Within Boltzmann equation in r2SCAN+rVV10, PtCsI5 (C2/m, No. 12) (temperature: 300) is found to have an average lattice thermal conductivity at room temperature from the Boltzmann transport equation with r2SCAN of 0.35 W/m-K.

Sn2P2Se6 (tin selenohypodiphosphate) (Pc, No. 7) was studied in r2SCAN+rVV10, where its theoretical band-gap energy equals 1.63 eV. Experiment gives Sn2P2Se6 (Pc) a band gap of 2.0 eV (77 K).

Within DD-r2SCANH with spin-orbit coupling, scheelite-type strontium tungstate is found to have a theoretical band-gap energy of 7.55 eV.

CaKH3 (Pnma, No. 62) was studied in the Bethe-Salpeter equation (on r2SCAN's bands), where its total oscillator strength of the lowest bright exciton equals 2.74 per nm³, its singlet–triplet energy gap ΔE_ST equals 293.1 meV, its f_osc (first bright exciton, optimal polarization) equals 8.2 per nm³, its lowest singlet exciton binding energy from the Bethe–Salpeter equation equals 1.114 eV and its energy separation from S_1 to the first bright excitonic state equals 230 meV.

Hg2CaNa (Fm-3m, No. 225) was studied in r²SCAN, where its ΔE_f equals -0.40 eV/atom.

half-Heusler CdLiSb was studied in r²SCAN (remark: without LO-TO splitting), where its maximum zone-center phonon frequency (no LO-TO splitting) equals 237 cm⁻¹.

ScTc (Pmma) was studied in r²SCAN, where its volume equals 17.1 Å3/atom.

Within r²SCAN, CuW2N3 (P63/mmc) is found to have a ρ of 12.17 g cm⁻³, an energy relative to competing phases of 58 meV per atom, a crystal binding energy relative to isolated atoms of 6.11 eV/atom and a Fermi-level density of states of 0.25 per eV per atom.